ordered Mg0.5Cd0.25Zn0.25O in Pm, biaxially strained by +1.6% in the (001) plane by AM05 => CBM effective mass 0.24 m0
copper(I) tetrachloroaluminate in P2/m, uniaxially strained by -2.4% along [100] by r2SCAN => CBM effective mass 0.48 m0
LiSc2Ga2 in P4/mbm by WC => N(E) within ~0.2 eV of E_F 0.752 states/eV per atom
α-beryllium chloride in Ibam, (100) plane strained biaxially by +2%, remaining dimensions unchanged by r2SCAN+D3(BJ) => CBM effective mass 0.66 m0
intermetallic GdNi5 in P6/mmm by PBEsol => cell parameter a 4.825 Å, lattice constant c 3.901 Å, crystal density 9.517 g/cm^3, average nearest-neighbor distance ⟨d_NN⟩ 2.461 Å, minimum first-shell coordination distance d_min of Ni 2.397 Å, first-shell Ni bond distance (max.) 2.413 Å [observed: a = 4.906, c = 3.968 Å (CaCu5 type), density 9.07 g/cm³ (CaCu5 type, X-ray density from lattice constants)]
gallium aluminum nitride (Ga2AlN3) in Cm, uniaxially strained by +1.5% along [100] by PBE => volume 11.6 Å³/atom
MnPb in P213 by rev-vdW-DF2 => net spin moment 1.55 Bohr magnetons per atom
double perovskite BYNO, biaxially strained by +1% in the (111) plane by PET-MAD-S 1.6+D3(BJ) (machine-learned potential) => volume 15.2 Å³/atom [observed: unstrained Ba2YNbO6 (Fm-3m): volume 14.99 Å³/atom (diffraction)]
hexagonal tungsten carbide by PBE (remark: without LO-TO splitting) => top zone-centre optical mode 602 cm-1
intermetallic Li6In5Ga in P3m1 by SevenNet-0 (machine-learned potential) => elastic stiffness c11 42.96 GPa, elastic stiffness c12 30.05 GPa, elastic stiffness c13 25.01 GPa, elastic stiffness c33 47.52 GPa, elastic stiffness c44 2.28 GPa
ordered Hf0.5Zr0.5O2 in P-4m2 by LDA => lowest optical phonon frequency at Γ (imaginary shown as negative) 111.2 cm-1, relative permittivity ε_r (electronic contribution, averaged over directions) 5.405
WAu in Pm-3m by MACE-MPA-0 (machine-learned potential) (remark: without LO-TO splitting) => top zone-centre optical mode 95 cm-1